Computed values

Crystal  Space group  System  measured  Theory  Remark  Volume [Å^3/atom]
scandium monosulfide  P6₃/mmc, No. 194  -  ScS (Fm-3m): volume 17.23 Å³/atom (diffraction)  LDA  -  16.9
Ba₈P₄SO  C2/m, No. 12  -  -  r²SCAN+D3(BJ)-ATM  -  34.5
NaKTeBr₆  P312, No. 149  -  -  PBEsol  -  36.1
V₂RuTiN₄  P3m1, No. 156  -  -  PET-OMat-S (machine-learned potential)  -  10.7
Al₂PtIr₂FeTi₂  P4̄m2, No. 115  -  -  HSE06  -  13.9
Cd4HgSe5  R3m  at 8 GPa  -  PET-OMat-S (machine-learned potential)  -  26.4
V2PdGa  P4/mmm  -  -  MS-PBEl  -  13.8
Au₄ZrMg₃  Im3̄m, No. 229  -  -  PBEsol  -  18.0
ScAlN2  P4/mmm  +1.2% biaxial strain in the (001) plane  -  PET-MAD-S 1.6 (machine-learned potential)  -  10.1
MnTi₃Ta₂  R3̄m, No. 166  -  -  r²SCAN+rVV10  -  15.8
barium aluminate  P6₃22, No. 182  -0.75% uniaxial strain along [1-100]  unstrained BaAl2O4 (P6322): volume 14.88 Å³/atom (diffraction)  rigid-ion Morse (force field)  -  14.7
ZnCdMg₂Te₄  P4̄m2, No. 115  -  -  r2SCAN  -  32.8
AgHg2InSe4  I-42m  -  -  r²SCAN+SOC  -  28.6
Sb₂Se₂BrCl  Cm, No. 8  -  -  PET-OMat-S+D3(BJ) (machine-learned potential)  -  28.8
ZnTi₄  I4/mmm, No. 139  -2.4% biaxial strain in the (100) plane  -  MACE-MPA-0 (machine-learned potential)  -  16.2
Cr₂La₂O₃Te₂  I4/mmm, No. 139  -  -  HSE06  not the ground state  19.9
cubic SRO  Pm3̄m, No. 221  -  SrRuO3 (Pnma): volume 12.08 Å³/atom (diffraction)  PBEsol  doubtful  11.9
Ga₅InBAs₇  R3m, No. 160  -3% uniaxial strain along [0001]  -  HSE06  -  22.0
molybdenum mononitride  Pm3̄m, No. 221  -  MoN (P63mc): volume 10.01 Å³/atom (diffraction)  SCAN  -  11.4
ZnMg₄S₅  I4/m, No. 87  -  -  HSE06  -  17.2
AgCuW₁₀  Immm, No. 71  -  -  PBEsol  -  15.6
In₃PdLa  I4mm, No. 107  -  -  MACE-MPA-0 (machine-learned potential)  -  25.3
Al₄GaSbAs₄  Imm2, No. 44  at 6 GPa  -  r2SCAN  -  22.3
Co₂CaSi₂  I4/mmm, No. 139  +2.4% biaxial strain in the (001) plane  -  HSE06  -  15.1
Rb₃BAs₂  C2/c, No. 15  at 4.5 GPa  Rb3BAs2 (C2/c) at ambient pressure: volume 34.62 Å³/atom (diffraction)  HSE06  -  29.3
Sr2Pd  I4/mcm  -  -  PET-MAD-S 1.6 (machine-learned potential)  -  33.5
aluminum oxychloride  Pmmn, No. 59  -  volume 16.71 Å³/atom (diffraction)  SevenNet-0+D3(BJ) (machine-learned potential)  -  14.8
LiAlS2  I-42d  -  -  LDA  -  19.0
In3S2  C2/m  -  -  r2SCAN  -  24.8
Cd₃MgSe₂Te₂  Cmm2, No. 35  -  -  PET-OMAD-S (machine-learned potential)  -  30.7
Ga₄AsSb₃  P3m1, No. 156  -  -  PET-OMat-S (machine-learned potential)  -  28.5
Fe₂Cu₄SiGeS₈  Pm, No. 6  -  -  r²SCAN+rVV10  -  18.0